Simulation summary

1. zinc-blende SiC, under biaxial strain of -3% in the (110) plane: PET-OMat-S (machine-learned potential) volume per atom 10 Å³ per atom [experiment: unstrained SiC (F-43m): volume 10.35 Å³/atom (diffraction)]
2. orthorhombic ordered Sn₀.₁₂₅Si₀.₈₇₅ (Amm2), under biaxial strain of -2% in the (001) plane: GFN1-xTB (tight binding) volume per atom 23 Å³ per atom